First-principles data

tetragonal HgAg₂Sc₃ [P4/mmm, no. 123]
functional: vdW-DF-cx
electronic density of states near the Fermi level (within about 0.2 eV): 0.866 states/eV per atom

Ti6Ge2Pt [P-62m]
functional: r2SCAN
heat of formation: -0.7 eV atom⁻¹

orthorhombic PtMo [Pmma, no. 51], -0.5% [100] uniaxial strain
functional: LDA
electronic density of states near the Fermi level (within about 0.2 eV): 0.757 states/eV per atom
mean Fermi velocity ⟨v_F⟩: 3.647 10⁵ m/s

Co [Cmcm], spins ferromagnetic
functional: r2SCAN
electronic density of states near the Fermi level (within about 0.4 eV): 0.783 states/eV per atom
spin polarisation of the electronic states near the Fermi level: -67.27 %
maximum spin magnetic moment on a single atom: 1.928 Bohr magnetons
measured: Co (phase not stated): ordered moment 1.71 μB (for Co, net of 3d and 4s parts, neutron diffraction)

monoclinic VAg₂PO₆ [C2/m, no. 12], +1% (100) biaxial strain
functional: HSE06
computed bandgap energy: 3.4 eV

trigonal NbTiSe₂Te₂ [P3m1, no. 156], with the lattice vectors of HfNbSe₂Te₂
functional: rVV10
electronic density of states near the Fermi level (within about 0.2 eV): 0.683 states/eV per atom

orthorhombic ZnTi₂Zr₂ [Cmmm, no. 65], with the lattice vectors of Zr₂Ti₂Ag
functional: LDA
computed bandgap energy: 0.0 eV

rhombohedral ZnYPSe [R3̄m, no. 166]
functional: HSE06+D3
computed bandgap energy: 1.5 eV

tetragonal CuPtO₄ [I4₁md, no. 109]
functional: SCAN+rVV10
electronic density of states near the Fermi level (within about 0.4 eV): 0.688 states/eV per atom
spin polarisation of the electronic states near the Fermi level: -3.64 %
maximum spin magnetic moment on a single atom: 0.475 Bohr magnetons

LiNdSe2 [R-3m]
functional: HSE06
maximum spin magnetic moment on a single atom: 2.991 Bohr magnetons

tetragonal Ac₂CdO₄ [I4/mmm, no. 139]
functional: HSE06
computed minimum direct band gap: 4.151 eV

orthorhombic AlIn₄P₄Sb [Imm2, no. 44], -3% (001) biaxial strain
functional: r2SCAN
strong-absorption edge at α = 10 × 10⁴ cm⁻¹: 2.498 eV
reflectivity at 589 nm: 31.57 %
RI at 589 nm: 3.545
RI at 193 nm: 1.217
absorption index k at 193 nm: 2.536

monoclinic Cu₄KRbCl₄I₂ [Pm, no. 6]
functional: PET-MAD-S 1.6 (machine-learned potential)
volume: 27 Å^3/atom

HfV2SiC4 [P3m1]
functional: PBEsol
volume: 12 Å^3/atom

tetragonal AuPtK₅O₂ [P4/mmm, no. 123]
functional: AM05
G_H: 13.55 GPa
Hill Young's modulus E_H: 35.21 GPa
C11: 57.34 GPa
C12: 8.61 GPa
C13: 12.73 GPa
C33: 86.73 GPa

monoclinic Ge₆Si₅C₃ [Cm, no. 8], +2% [001] uniaxial strain
functional: AM05
computed bandgap energy: 0.0 eV

triclinic C₂₂H₄F₈O₂ [P1̄, no. 2], under 2 GPa
functional: HSE06+D3(BJ)
volume: 10 Å^3/atom
measured: C22H4F8O2 (P-1) at ambient pressure: volume 11.08 Å³/atom (296 K, diffraction)

trigonal Hf₂LiCl₆ [P3̄1m, no. 162], under 0.5 GPa
functional: r2SCAN
lattice constant a: 5.979 Å
c: 6.192 Å
density ρ: 4.994 g/cc
average nearest-neighbor distance: 2.505 Å
smallest first-neighbour distance of lithium: 2.497 Å
distance from lithium to the furthest atom in its first coordination sphere: 2.497 Å

D022 InPd₃, -3% (001) biaxial strain, out-of-plane dimension fixed
functional: MS-B86bl
electronic density of states near the Fermi level (within about 0.2 eV): 0.495 states/eV per atom
mean Fermi velocity ⟨v_F⟩: 5.469 10⁵ m/s
energy relative to the unstrained structure: 33.76 meV/atom
mean in-plane stress σ_∥ (positive = tensile): -12.27 GPa

monoclinic GaAlNa₄F₁₀ [C2/m, no. 12], +5.4% shear deformation between [100] and [010]
functional: r2SCAN
remark: doubtful: two programs disagree under PBEsol
smallest first-neighbour distance of gallium: 1.882 Å
distance from gallium to the furthest atom in its first coordination sphere: 1.907 Å

orthorhombic BiCu [Pmma, no. 51]
functional: r²SCAN+D3(BJ)
distance from copper to the furthest atom in its first coordination sphere: 3.197 Å

orthorhombic TiZr₃Se₈ [Cmmm, no. 65], +1.5% [010] uniaxial strain
functional: PBEsol
energy relative to the unstrained structure: 2.233 meV/atom
stress along the uniaxial loading direction (positive for tension): 1.980 GPa

rhombohedral V₂S₃ [R3̄c, no. 167]
functional: v2-sregTM
electronic density of states near the Fermi level (within about 0.2 eV): 0.540 states/eV per atom

cubic Rh₂VMg [Fm3̄m, no. 225]
functional: PBEsol+DMFT
computed bandgap energy: 0.0 eV